compound	space group	system	functional	remark	result	lab value
Hf3Ti	P4/mmm	-	rSCAN	-	density of states within about 0.4 eV of the Fermi level 1.442 states/eV per atom	-
Al2AsGa2N2P	#6	(3,3) superlattice	DFT (PBEsol)	-	volume 16 Å³/atom	-
NbMoS4	Cm	-	DFT-LDA	doubtful: it includes the strain energy of another functional's geometry	formation energy -1.3 eV/atom	-
B2CTe	-	nanosheet, parallel-stacked bilayer, B on top of B	DFT-LDA	-	density of states within about 0.2 eV of the Fermi level 0.210 states/eV per atom; binding energy of the two layers 0.589 J/m²	-
Si4TaTi	#22	-	r2SCAN meta-GGA	-	volume 14 Å³/atom	-
BaO6SnSrZr	#123	(2,2) superlattice	DFT (PBE)	-	mean electron effective mass 0.33 m_e	-
chalcopyrite silver aluminum diselenide	#122	-	PET-MAD-S 1.6 (machine-learned potential)	-	formation energy -0.7 eV/atom	-
HfN (hafnium mononitride)	#194	-	MACE-MPA-0 (machine-learned potential)	-	volume 12 Å³/atom	HfN (Fm-3m): volume = 11.53 Å³/atom (diffraction)
WMoS2Te2	P3m1	-	DFT-LDA	-	volume 20 Å³/atom	-
ordered LuAuSn0.5Ge0.5	#156	(1,1) superlattice	r2SCAN meta-GGA	-	formation energy -0.8 eV/atom	-
WSSe	-	sheet, two layers, turned 180°, Se over a hollow	PBE+D3(BJ)	doubtful	ionization energy 5.7 eV	-
ordered Sr0.5Ba0.5Hf0.5Zr0.5O3	#99	(1,1) superlattice	DFT (PBEsol)	-	volume 14 Å³/atom	-
Bi3Th	#221	-	DFT-LDA	doubtful: it includes the strain energy of another functional's geometry	formation energy -0.4 eV/atom	-
VTe2 (vanadium(IV) telluride)	-	nanosheet, bilayer, 0° twist, Te at the hollow site	DFT-LDA	-	net magnetic moment 0.2 μB/atom	-
BrClNi	-	nanosheet, bilayer, 180° twist, Cl on top of Cl	MS2	doubtful	ionization energy 6.1 eV	-
orthorhombic palladium monogermanide	-	-	r2SCAN+rVV10	doubtful: it includes the strain energy of another functional's geometry	formation energy -0.4 eV/atom	-
SrFeO2	P4/mmm	-	r2SCAN meta-GGA	-	net magnetic moment 0.9 μB/atom	-
Fe4Ni2PdPt	#123	(1,1) superlattice	LAK	doubtful: it includes the strain energy of another functional's geometry	formation energy -0.1 eV/atom	-
SeTeV	-	nanosheet, bilayer, 0° twist, Se at the hollow site	PBE+D3(BJ)	-	lattice constant a 3.418 Å; mean distance to the nearest neighbour 2.553 Å; height between the outermost atoms 9.765 Å; spacing of the two layers' centres 6.420 Å	-
N3NbTiZr	#156	-	DFT (PBEsol)	-	calculated band gap 0.0 eV	-
SnPbSi2CGe3	Pm	2 + 2 superlattice	DFT (PBEsol)	doubtful	density of states within about 0.4 eV of the Fermi level 0.217 states/eV per atom	-
C2Co3Ni3Zn2	#166	(1,1) superlattice	r2SCAN meta-GGA	-	density of states within about 0.4 eV of the Fermi level 0.678 states/eV per atom	-
NbMoSSe3	Pmm2	-	DFT (PBE)	-	calculated band gap 0.0 eV	-
SnSSe	-	sheet, two layers, parallel, S over Se	DFT-LDA	doubtful	electron affinity 5.3 eV	-
AuNaO	#67	-	DFT (PBEsol)	-	density 7.066 g/cm³; mean distance to the nearest neighbour 2.061 Å; lattice constant a 6.901 Å; lattice constant b 7.533 Å; lattice constant c 4.266 Å; mean distance from Na to its 2 nearest neighbours 2.202 Å	-
BaLaAl2Si2	P6/mmm	2 + 2 superlattice	PW91	-	calculated band gap 0.0 eV	-
ordered TiMo0.5W0.5SeS	#156	(1,1) superlattice	DFT (PBE)	-	formation energy -0.6 eV/atom	-
ZrS2	-	sheet, two layers, turned 180°, S over a deeper S	PBE+D3(BJ)	-	electron affinity 5.3 eV	-
GeSb2Se4	-	nanosheet	MS2	doubtful: it includes the strain energy of another functional's geometry	formation energy -0.2 eV/atom	-
C2PbSi	#186	-	DFT (PBE)	-	lattice constant a 3.407 Å; lattice constant c 11.41 Å; density 7.506 g/cm³; mean distance to the nearest neighbour 1.988 Å; mean distance from Si to its 4 nearest neighbours 1.997 Å	-
ordered GaTe0.5Se0.5	-	nanosheet, bilayer, 180° twist, Te on top of Ga	PBE+D3(BJ)	doubtful	electron affinity 4.5 eV	-
InTe	-	sheet	PET-OMat-S+D3(BJ) (machine-learned potential)	-	formation energy -0.2 eV/atom	-